Computed values

MnNb3Si2Sn2 (P-6m2, No. 187) | PET-OMat-S (machine-learned potential) | shear modulus (Hill average) 66.03 GPa | Young's modulus (Hill average) 166.3 GPa | elastic constant C11 173.2 GPa | elastic constant C12 86.12 GPa | elastic constant C13 86.25 GPa | elastic constant C33 171.7 GPa
CdIr2Sc (Fm-3m, No. 225) | PET-OMat-S (machine-learned potential) | shear modulus (Hill average) 44.48 GPa | Young's modulus (Hill average) 122.1 GPa | elastic constant C11 180.3 GPa | elastic constant C12 148.8 GPa | elastic constant C44 86.15 GPa | Poisson's ratio (Hill average) 0.372
Au2Mg (P63/mmc, No. 194) | SevenNet-l3i5 (machine-learned potential) | shear modulus (Hill average) 9.95 GPa | Young's modulus (Hill average) 28.83 GPa | elastic constant C11 111.1 GPa | elastic constant C12 92.99 GPa | elastic constant C13 73.64 GPa | elastic constant C33 152.4 GPa
InRh6V (P4/mmm, No. 123) | MACE-MPA-0 (machine-learned potential) | shear modulus (Hill average) 105.7 GPa | Young's modulus (Hill average) 273.5 GPa | elastic constant C11 325.8 GPa | elastic constant C12 172.7 GPa | elastic constant C13 166.1 GPa | elastic constant C33 330.4 GPa
C6H9BrN2Se2 (C2/c, No. 15) | MACE-MPA-0+D3(BJ) (machine-learned potential) | shear modulus (Hill average) 3.25 GPa | Young's modulus (Hill average) 8.18 GPa | Poisson's ratio (Hill average) 0.257
InIrRh6 (P4/mmm, No. 123) | PET-OMAD-S (machine-learned potential) | shear modulus (Hill average) 131.2 GPa | Young's modulus (Hill average) 336.0 GPa | elastic constant C11 412.1 GPa | elastic constant C12 183.6 GPa | elastic constant C13 184.0 GPa | elastic constant C33 372.9 GPa
Co5FeMg2 (I4/mmm, No. 139) | MACE-MPA-0 (machine-learned potential) | shear modulus (Hill average) 56.14 GPa | Young's modulus (Hill average) 146.9 GPa | elastic constant C11 234.2 GPa | elastic constant C12 49.08 GPa | elastic constant C13 115.8 GPa | elastic constant C33 134.3 GPa
ordered Al0.8Ga0.2N (I-4, No. 82) | PET-MAD-S 1.6 (machine-learned potential) | shear modulus (Hill average) 127.5 GPa | Young's modulus (Hill average) 313.9 GPa | elastic constant C11 331.0 GPa | elastic constant C12 105.4 GPa | elastic constant C13 145.5 GPa | elastic constant C33 293.1 GPa
La3NbO7 (Pnma, No. 62) | MACE-MPA-0+D3(BJ) (machine-learned potential) | shear modulus (Hill average) 57.89 GPa | Young's modulus (Hill average) 147.1 GPa | Poisson's ratio (Hill average) 0.271 | longitudinal speed of sound in a polycrystal 5.438 km/s | transverse speed of sound in a polycrystal 3.049 km/s | elastic Debye temperature 409.0 K; vs experiment: Poisson's ratio = 0.267 (polycrystal, 97.3% dense, ultrasonic pulse-echo)
Al5Co2Ir2Ni (P1, No. 1), P1 order | MACE-MPA-0 (machine-learned potential) | shear modulus (Hill average) 96.47 GPa | Young's modulus (Hill average) 250.1 GPa | highest zone-centre vibration of the computed cell 392.6 cm⁻¹ | energy relative to the Cm order -0.425 meV/atom | Poisson's ratio (Hill average) 0.296 | longitudinal speed of sound in a polycrystal 6.040 km/s
LiTaS3 (Pnma) | MACE-MPA-0+D3(BJ) (machine-learned potential) | shear modulus (Hill average) 34.08 GPa | Young's modulus (Hill average) 83.32 GPa | Poisson's ratio (Hill average) 0.222 | longitudinal speed of sound in a polycrystal 4.267 km/s | transverse speed of sound in a polycrystal 2.549 km/s | elastic Debye temperature 320.6 K
SiZr2N (Immm) | MACE-MPA-0 (machine-learned potential) | shear modulus (Hill average) 60.26 GPa | Young's modulus (Hill average) 162.3 GPa | Poisson's ratio (Hill average) 0.347 | longitudinal speed of sound in a polycrystal 6.574 km/s | transverse speed of sound in a polycrystal 3.181 km/s | elastic Debye temperature 425.5 K
WCu6Ti5 (Cmmm) | PET-OMat-S (machine-learned potential) | shear modulus (Hill average) 23.72 GPa | Young's modulus (Hill average) 67.22 GPa | Poisson's ratio (Hill average) 0.417 | longitudinal speed of sound in a polycrystal 4.650 km/s | transverse speed of sound in a polycrystal 1.754 km/s | elastic Debye temperature 243.3 K
RbLiPtF6 (P312) | DFT (PBEsol) | shear modulus (Hill average) 11.39 GPa | Young's modulus (Hill average) 29.86 GPa | elastic constant C11 40.90 GPa | elastic constant C12 18.33 GPa | elastic constant C13 18.86 GPa
ordered Li3As0.5P0.5 (P-6m2, No. 187) | BEEF-vdW | shear modulus (Hill average) 34.61 GPa | Young's modulus (Hill average) 80.84 GPa | elastic constant C11 103.0 GPa | elastic constant C12 21.28 GPa | elastic constant C13 4.03 GPa
Mg3HfIr8 (P3m1) | MACE-MPA-0 (machine-learned potential) | shear modulus (Hill average) 48.51 GPa | Young's modulus (Hill average) 135.2 GPa | elastic constant C11 309.5 GPa | elastic constant C12 173.9 GPa | elastic constant C13 159.6 GPa | elastic constant C33 306.8 GPa
AuRh7 (Fm-3m, No. 225) | GFN1-xTB (tight binding) | shear modulus (Hill average) 52.96 GPa | Young's modulus (Hill average) 144.9 GPa | elastic constant C11 262.0 GPa | elastic constant C12 142.8 GPa | elastic constant C44 48.97 GPa | Poisson's ratio (Hill average) 0.368
NiPdSn (P4/nmm, No. 129) | hybrid DFT (HSE06) (remark: doubtful: the cell is unstable against strain in DFT) | shear modulus (Hill average) 16.09 GPa | Young's modulus (Hill average) 46.54 GPa | elastic constant C11 164.3 GPa | elastic constant C12 145.6 GPa | elastic constant C13 117.0 GPa | elastic constant C33 220.6 GPa
As4TeY5 (Immm, No. 71) | PET-OMat-S (machine-learned potential) | shear modulus (Hill average) 46.67 GPa | Young's modulus (Hill average) 115.0 GPa | Poisson's ratio (Hill average) 0.232 | longitudinal speed of sound in a polycrystal 4.867 km/s | transverse speed of sound in a polycrystal 2.876 km/s | elastic Debye temperature 321.6 K
CCa2Fe2Sn2 (C2/m, No. 12) | PET-OMat-S (machine-learned potential) | shear modulus (Hill average) 31.71 GPa | Young's modulus (Hill average) 81.00 GPa | Poisson's ratio (Hill average) 0.277 | longitudinal speed of sound in a polycrystal 4.420 km/s | transverse speed of sound in a polycrystal 2.453 km/s | elastic Debye temperature 300.3 K
Co6Rh (C2/m, No. 12) | PET-OMat-S (machine-learned potential) | shear modulus (Hill average) 88.70 GPa | Young's modulus (Hill average) 226.1 GPa | Poisson's ratio (Hill average) 0.275 | longitudinal speed of sound in a polycrystal 5.490 km/s | transverse speed of sound in a polycrystal 3.061 km/s | elastic Debye temperature 450.3 K
CoIn8Y2 (P4/mmm, No. 123), on the lattice of Sc2CoIn8 | PET-OMat-S (machine-learned potential) | shear modulus (Hill average) 36.23 GPa | Young's modulus (Hill average) 93.79 GPa | elastic constant C11 118.5 GPa | elastic constant C12 49.67 GPa | elastic constant C13 55.76 GPa | elastic constant C33 126.1 GPa
Cu6Pt (R-3, No. 148), on the lattice of NiCu6 | PET-OMat-S (machine-learned potential) | shear modulus (Hill average) 62.59 GPa | Young's modulus (Hill average) 171.6 GPa | elastic constant C11 331.1 GPa | elastic constant C12 175.9 GPa | elastic constant C13 153.7 GPa | elastic constant C33 358.1 GPa
AuCo3InNi (P-6m2, No. 187) | PET-OMat-S (machine-learned potential) | shear modulus (Hill average) 29.08 GPa | Young's modulus (Hill average) 81.79 GPa | elastic constant C11 208.0 GPa | elastic constant C12 181.2 GPa | elastic constant C13 61.05 GPa | elastic constant C33 290.4 GPa